Ru<sub>2</sub>Al<sub>3</sub> (001) (space group No. 139), d<sub>slab</sub> = 21.5 Å | PBE | work function 3.30 eV
ordered Na<sub>0.5</sub>Li<sub>0.5</sub>Ta<sub>0.75</sub>Nb<sub>0.25</sub>O<sub>3</sub> (space group No. 146) | PBEsol | formation energy -2.71 eV/atom
Sr<sub>2</sub>CdSi<sub>2</sub>O<sub>7</sub> (space group No. 113) | r2SCAN | formation energy -2.95 eV/atom
disodium metasilicate (Na<sub>2</sub>SiO<sub>3</sub>) (space group No. 36) | PBEsol | lattice constant a 10.56 Å | lattice constant b 6.109 Å | lattice constant c 4.824 Å [expt.: a = 10.43, b = 6.02, c = 4.81 Å (diffraction, on the paper's own axes)]